Simulation summary

crystal  space group  case  method  remark  result  expt.
Au2Cu  P-3m1  (0001) surface, 20.1 Å film  r2SCAN  -  E_vac − EF 4.83 eV  -
rhombohedral AuSbTe2  R3m  -  PBE  -  ΔHf -0.05 eV atom⁻¹  -
Li2PdO2  Immm  (010) surface, 3.8 Å film  PBEsol  -  E_vac − E_VBM 3.77 eV  -
trigonal NbMoCN  P3m1  point defect W_Nb, 1 out of 9  PBE  -  average DOS within approximately ±0.4 eV of the Fermi level 0.310 states/eV per atom  -
tetragonal Sc3InN4  I4/mmm  neutral point defect v_N (next to 2 In and 4 Sc), pure-element reservoirs, 32-atom supercell  LDA  doubtful: it includes the strain energy of another functional's geometry  formation enthalpy 2.54 eV  -
PbO-type iron telluride  -  -  rev-vdW-DF2  -  average DOS within approximately ±0.2 eV of the Fermi level 0.710 states/eV per atom; ⟨vF⟩ 2.898 10⁵ m/s; spin polarization near EF 14.41 %; highest spin magnetic moment among all atomic sites 1.972 μB  ordered moment 2 μB (for Fe, approximate value, slight excess Fe, neutron diffraction)
rocksalt magnesium selenide  -  (001) surface plane, film thickness 8.2 Å  LDA  -  E_vac − E_VBM 5.53 eV  -
Sn2PtS3Se3  -  sheet  PBE  -  lattice parameter a 3.738 angstrom; unit cell dimension b 19.32 angstrom; height difference Δz between the highest and lowest atoms 3.233 angstrom  -
monoclinic PtPdSe4  P2_1/c  (010) surface plane, film thickness 11.8 Å  PBE  doubtful: it includes the strain energy of another functional's geometry  surface energy per unit area 0.52 J m-2  -
tetragonal Nb5VSn2  P-4m2  -  PET-MAD-S 1.6 (machine-learned potential)  -  compression modulus 138 GPa  -
cubic WAl12  Im-3  point defect Mo_W, 1 out of 4  PBE  -  lattice parameter a 7.591 angstrom; average nearest-neighbor distance at the 12-coordinate dopant site 2.734 angstrom; volume change per atom -0.055 %  -
tetragonal AuAg9In2  P4/mmm  neutral point defect Au_In, pure-element reservoirs, 24-atom supercell  MACE-MPA-0 (machine-learned potential)  -  formation enthalpy 0.01 eV  -
TiPtCuAl3  Amm2  (010) surface, 5.5 Å film  PET-OMat-S (machine-learned potential)  -  surface energy per unit area 1.68 J m-2  -
monoclinic In3GaP2As2  Pm  -  PBEsol  -  crystal density 5.139 g/cm³; average nearest-neighbor distance ⟨dNN⟩ 2.488 angstrom; lattice parameter a 6.797 angstrom; unit cell dimension b 4.131 angstrom; c 7.203 angstrom; lattice parameter β (conventional cell) 90.12 degrees  -
cubic SrSi2 (strontium disilicide)  P4_132  neutral point defect v_Sr, 24-atom supercell, Sr-rich conditions  LDA  doubtful: it includes the strain energy of another functional's geometry  formation enthalpy 2.99 eV  -
rutile-type zirconia  P4_2/mnm  (100) surface plane, film thickness 9.8 Å  SCAN  -  E_vac − E_VBM 7.94 eV  -
rhombohedral Ge7Si3  R3m  neutral point defect v_Ge (site 3 of 7), 30-atom supercell, Ge-rich conditions  AM05  doubtful  formation enthalpy 2.38 eV  -
lautite (CuAsS)  -  -  PBEsol  -  lattice parameter a 11.28 angstrom; unit cell dimension b 3.765 angstrom; c 5.377 angstrom; crystal density 4.959 g/cm³; average nearest-neighbor distance ⟨dNN⟩ 2.269 angstrom; minimum atomic pair distance r_min 2.261 angstrom  a = 11.347, b = 3.753, c = 5.453 Å (298 K, diffraction, on the paper's own axes); CuAsS (lautite, Pna21): density 4.9 g/cm³
Rb2CaH4  -  slab cut parallel to the (001) plane, with a thickness of about 15 Å  PBEsol  -  lattice parameter a 4.439 angstrom; height difference Δz between the highest and lowest atoms 11.87 angstrom  -
TiNb2MoSi8  C222  Ge substituting for Si (next to 1 Mo, 3 Nb, 9 Si and 1 Ti), 1 in 16  rev-vdW-DF2  -  average DOS within approximately ±0.4 eV of the Fermi level 0.369 states/eV per atom  -
monoclinic SnGe4Se2Te3  Cm  neutral point defect H_i, pure-element reservoirs, 30-atom supercell  LDA  doubtful: it includes the strain energy of another functional's geometry  formation enthalpy 1.24 eV  -
monoclinic Sn2GeSi5  Cm  neutral point defect Si_Sn (site 2 of 4), pure-element reservoirs, 48-atom supercell  PET-OMat-S (machine-learned potential)  -  formation enthalpy -0.42 eV  -
ScAlN2  P4/mmm  (110) surface, 12.9 Å film  MACE-MPA-0+D3(BJ) (machine-learned potential)  -  surface energy per unit area 1.52 J m-2  -
tetragonal Sc2Pd3Al3  P-4m2  -  PBEsol  -  average DOS within approximately ±0.4 eV of the Fermi level 0.689 states/eV per atom  -
trigonal Ga2AlPAs2  P3m1  neutral point defect Al_As (next to 3 Al and 1 Ga), periodic cell with 24 atoms  PBE  -  average outward displacement of the defect's nearest neighbors 0.073 angstrom; maximum host-atom displacement Δr_max 0.097 angstrom  -
rhombohedral ScBiAl2O6  R3  neutral point defect v_Sc, pure-element reservoirs, 40-atom supercell  r2SCAN  -  formation enthalpy 11.35 eV  -
PdAgCu2  P4/mmm  neutral Cu vacancy, 32-atom cell  PBE  -  average DOS within approximately ±0.4 eV of the Fermi level 0.313 states/eV per atom  -
cubic GaTa4Se8  F-43m  neutral point defect v_Se (3-fold site), pure-element reservoirs, 26-atom supercell  PBE  doubtful: it includes the strain energy of another functional's geometry  formation enthalpy 3.01 eV  -
monoclinic In3GaSe4  Pm  -  SevenNet-0+D3(BJ) (machine-learned potential)  -  softest optical mode frequency at q = 0 (negative if unstable) 31.98 cm⁻¹  -
orthorhombic SnSi3  Cmcm  (001) surface plane, H-terminated 8.0 Å slab  PBEsol  -  EA 3.57 eV  -
SiO2  P1  P substituting for O (site 1 of 8), 1 in 16  PBE  -  substitutional energy 5.48 eV  -
tetragonal RuNiAl3  I4mm  -  r2SCAN  -  average DOS within approximately ±0.4 eV of the Fermi level 0.273 states/eV per atom  -